{"compound": "MoO3", "system": "2D form, biaxially strained in plane by -0.8%", "method": "HSE06", "calculated band gap [eV]": 2.98}
{"compound": "VBrCl", "space_group": "Cm", "system": "-0.5% uniaxial strain along [100]", "method": "MACE-MPA-0+D3(BJ) (machine-learned potential)", "remark": "doubtful", "volume [Å³ per atom]": 23.0}
{"compound": "ReTe2", "space_group": "P63/mmc", "method": "rev-vdW-DF2", "volume [Å³ per atom]": 26.1}
{"compound": "VCoSi", "space_group": "Pnma", "system": "+3% isotropic strain within the (001) plane", "method": "PBEsol", "volume [Å³ per atom]": 12.1, "experiment": "unstrained VCoSi (Pnma): volume 12.23 Å³/atom (293 K, diffraction)"}
{"compound": "SrFe2P4O14", "space_group": "P-1", "system": "spins ferromagnetic", "method": "PBE+U", "magnetic moment [μB per atom]": 0.48}
{"compound": "In4PAs3", "space_group": "Pm", "method": "GFN1-xTB (tight binding)", "remark": "without LO-TO splitting", "highest zone-center phonon [cm⁻¹]": 326}
{"compound": "Na2Al2SiPb", "space_group": "P4mm", "method": "revPBE", "remark": "doubtful", "density of states within about 0.2 eV of the Fermi level [states/eV per atom]": 0.189}
{"compound": "BiAsN2F2", "space_group": "C2/c", "system": "[001]–[010] shear strain: +4.5%", "method": "PBE+D3(BJ)", "remark": "doubtful: the k-points may have missed a band edge, or a crossing of bands", "hole mass (harmonic mean over directions) [m_e]": 0.693}
{"compound": "MnFePtNi", "space_group": "Pmmm", "system": "-1.5% uniaxial strain along [100]", "method": "PBE", "longest distance from Fe to its first shell of neighbours [Å]": 2.696, "mean transverse strain [%]": 0.748}
{"compound": "RbMg2AsSe", "space_group": "I-4m2", "system": "-1% isotropic strain within the (001) plane", "method": "PBEsol", "lowest optical phonon at the zone centre (negative if imaginary) [cm⁻¹]": 27.99}
{"compound": "InAlTe3", "space_group": "P6_3/mmc", "system": "6 GPa", "method": "PBE+D3(BJ)", "volume [Å³ per atom]": 28.1}
{"compound": "ZrSnS2Se2", "space_group": "C2", "system": "+1.5% uniaxial strain along [010]", "method": "PBEsol", "remark": "doubtful: it relaxed to a cell whose proportions differ from the given one's by over 8%", "volume [Å³ per atom]": 29.2}